formula & symmetry & case & theory & remark & result & observed \\
\hline
Pd$_{2}$CoNiSb$_{8}$ & P$\bar{1}$, no. 2 & +1.5% (001) biaxial strain & DFT (PBEsol) & - & volume 21.5 Å³/atom & - \\
CsNpCuS$_{3}$ & Cmcm, no. 63 & uniaxial strain ε = +2% along [010] & DFT (PBEsol) & - & volume 25.2 Å³/atom & unstrained CsNpCuS3 (Cmcm): volume = 25.55 Å³/atom (100 K, diffraction) \\
TaSi$_{5}$C$_{6}$ & P$\bar{4}$m2, no. 115 & - & GFN1-xTB (tight binding) & - & elastic constant C33 310.2 GPa; elastic constant C44 117.2 GPa; Poisson's ratio (Hill average) 0.269; longitudinal speed of sound in a polycrystal 8.337 km/s; transverse speed of sound in a polycrystal 4.686 km/s; elastic Debye temperature 683.3 K & - \\
titania & I4$_{1}$/amd, no. 141 & - & Buckingham (force field) & - & energy relative to the P63/mmc structure -0.10 meV/atom & - \\
CaZnO$_{2}$ & Pmmn, no. 59 & - & MACE-MPA-0 (machine-learned potential) & without LO-TO splitting & highest zone-center phonon 476 cm-1 & - \\
HfAuF$_{6}$ & Fm$\bar{3}$m, no. 225 & - & PET-MAD-S 1.6 (machine-learned potential) & - & elastic constant C11 -26.37 GPa; elastic constant C12 121.0 GPa; elastic constant C44 -0.29 GPa & - \\
LaSn2BiO6 & R-3 & - & DFT (PBEsol) & - & calculated band gap 1.10 eV & - \\
cubic Laves phase YCo2 & Fd-3m & - & r2SCAN meta-GGA & - & volume 15.4 Å³/atom & volume = 15.65 Å³/atom (diffraction) \\
Ba$_{3}$Bi$_{2}$N$_{7}$ & I4/mmm, no. 139 & with the lattice vectors of Ba$_{3}$Bi$_{2}$O$_{7}$ & r2SCAN meta-GGA & - & density of states within about 0.4 eV of the Fermi level 1.047 states/eV per atom & - \\
Zr$_{2}$Ti$_{3}$Si$_{4}$ & P2$_{1}$/c, no. 14 & - & MS-PBEl & - & calculated band gap 0.00 eV & - \\
Sn$_{3}$Ge$_{5}$Se$_{8}$ & Cm, no. 8 & Cm site ordering, fraction of unlike pairs = 25% & HSE06 hybrid DFT & doubtful: it includes the strain energy of another functional's geometry & energy relative to the Cm order with 75% unlike pairs 2.836 meV/atom & - \\
MgZn$_{3}$Se$_{3}$Te & Amm2, no. 38 & - & DFT (PBEsol) & - & volume 24.7 Å³/atom & - \\